Simulation summary

| Compound | Symmetry | Case | measured | Theory | Remark | Result |
|---|---|---|---|---|---|---|
| Fe3Ge | Pm-3m | (111) surface, 4.1 Å film | - | GGA-PBEsol | - | near-Fermi-level density of states (DOS, window half-width ≈ 0.2 eV) 1.121 states/eV per atom; spin polarisation in the vicinity of the Fermi level -51.10 %; largest atomic spin magnetic moment 2.274 μ_B |
| GaAl4As5 | Cm | - | - | MACE-MPA-0 (machine-learned potential) | - | mean atomic volume 23.4 Å³/atom |
| Mg3ZnS2O2 | Cmmm, orthorhombic | - | - | mBJ | - | reciprocal of the direction-averaged inverse hole effective mass 1.458 m0 |
| Pd3CuSn4 | P-3m1, trigonal | - | - | MACE-MPA-0 (machine-learned potential) | - | mean atomic volume 20.5 Å³/atom |
| In4Al2P3As3 | Cm | - | - | PET-OMat-S+D3(BJ) (machine-learned potential) | - | compression modulus 64 GPa |
| Sc3C2F (11-20) surface | P-3m1, trigonal | 6.6 Å film | - | rSCAN | - | computed E_gap 0.95 eV |
| FeCoPd | I4mm, tetragonal | - | - | PET-OMat-S (machine-learned potential) | doubtful: it relaxed to a cell whose proportions differ from the given one's by over 8% | VRH shear modulus G 53.75 GPa; Hill Young's modulus EH 145.8 GPa; elastic stiffness coefficient c11 203.1 GPa; elastic stiffness coefficient c12 150.9 GPa; elastic stiffness coefficient c13 154.4 GPa; elastic stiffness coefficient c33 200.8 GPa |
| NbWO4 | P-6m2 | Bi substituting for W, under +1.5% of biaxial strain in the (0001) plane, 1 in 4 | - | r²SCAN | doubtful: it includes the strain energy of another functional's geometry | ΔE_sub 6.69 eV |
| LiInO2 | I41/amd | (001) surface, 9.3 Å film | - | r²SCAN | doubtful: it includes the strain energy of another functional's geometry | surface energy per unit area 0.95 J m⁻² |
| rocksalt GeC (001) surface | Fm-3m, cubic | 15.2 Å film | - | r²SCAN | - | surface energy per unit area 0.82 J m⁻² |
| corundum-type In2O3 (0001) surface | R-3c, rhombohedral | 9.7 Å film | bulk In2O3 (Ia-3): optical gap 3.7 eV | r²SCAN | - | computed minimum vertical band gap 1.955 eV |
| CoNiGeSi (100) surface | P2_1, monoclinic | 9.1 Å film | - | GGA-PBE | - | surface energy per unit area 0.86 J m⁻² |
| Heusler Co2MnGa | Fm-3m | - | - | GGA-PBEsol | - | mean atomic volume 11.2 Å³/atom |
| In2AlGaO6 | P-6m2, hexagonal | - | - | GGA-PBEsol | - | a-axis lattice constant 3.293 Å; c lattice constant 11.98 Å |
| Mg2Sc (10-10) surface | P6_3/mmc, hexagonal | 5.5 Å film | - | GGA-PBEsol | - | near-Fermi-level density of states (DOS, window half-width ≈ 0.2 eV) 1.395 states/eV per atom |
| geikielite (MgTiO3) | - | (0001) slab, 18.5 Å film | - | LDA | - | IP 6.01 eV |
| InAl3O6 | R3 | - | - | GGA-PBE | - | reciprocal of the direction-averaged inverse hole effective mass 2.038 m0 |
| α-As | - | - | Young's modulus 75.8 GPa, C11 130 GPa (trigonal, single crystal, 298 K), C12 30.3 GPa (trigonal, single crystal, 298 K), C13 62.3 GPa (α-As), C33 58.7 GPa (trigonal, single crystal, 298 K) | rev-vdW-DF2 | - | VRH shear modulus G 34.08 GPa; Hill Young's modulus EH 82.95 GPa; elastic stiffness coefficient c11 135.7 GPa; elastic stiffness coefficient c12 41.15 GPa; elastic stiffness coefficient c13 29.13 GPa; elastic stiffness coefficient c33 43.49 GPa |
| WC-type NbN (11-20) surface | - | 7.3 Å film | - | r2SCAN+SOC | doubtful: it includes the strain energy of another functional's geometry | surface energy per unit area 3.18 J m⁻² |
| ZrOSe (001) surface | P2_13, cubic | 11.6 Å film | - | GGA-PBEsol | - | surface energy per unit area 1.27 J m⁻² |
| beta-brass (CuZn) | Pm-3m | Li substituting for Zn, 12.5% Li | - | r²SCAN | - | a-axis lattice constant 2.920 Å; average distance from the dopant site to its 8 nearest neighbors 2.527 Å; volume change per atom -0.303 % |
| Sb2SSeTe | R3m | sheet, 1 layer | - | HSE | doubtful | IP 6.17 eV |
| HfZrO4 | P21/c | (001) surface, 10.8 Å film | - | LDA | - | IP 6.86 eV |
| scheelite-type KTcO4 | I41/a | - | volume 16.99 Å³/atom (diffraction) | revPBE | - | mean atomic volume 20.0 Å³/atom |
| Ge3Si3N8 | P-6, hexagonal | neutral Si-on-Ge antisite defect, 28-atom cell | - | GGA-PBEsol | - | mean radial displacement of the defect's first coordination shell (positive outward) -0.084 Å; largest displacement of a host atom 0.093 Å |
| Cu3TaSe3S | R3m | - | - | LDA | doubtful: it includes the strain energy of another functional's geometry | formation energy per atom -0.43 eV per atom |
| SnGeSi2O8 | P1 | - | - | PW91 | doubtful: it includes the strain energy of another functional's geometry | formation energy per atom -2.11 eV per atom |
| PtGe2 | - | (100)-oriented film, about 12 Å thick, with Al for the outermost Ge | - | LDA | - | near-Fermi-level density of states (DOS, window half-width ≈ 0.2 eV) 0.527 states/eV per atom |
| Si2CGe (100) surface | Pmn2_1, orthorhombic | 12.4 Å film | - | GGA-PBE | - | IP 4.98 eV |
| MoAs2 (100) surface | I4/mmm, tetragonal | 8.4 Å film | - | GGA-PBEsol | - | workfunction 4.45 eV |
| BaPtSi3 (100) surface | I4mm, tetragonal | 6.6 Å film | - | WC | - | workfunction 3.38 eV |
| TiO2(B) | C2/m | neutral Ti vacancy (5-fold site), 36-atom cell | - | GGA-PBE | doubtful | M_tot per cell 2 μ_B |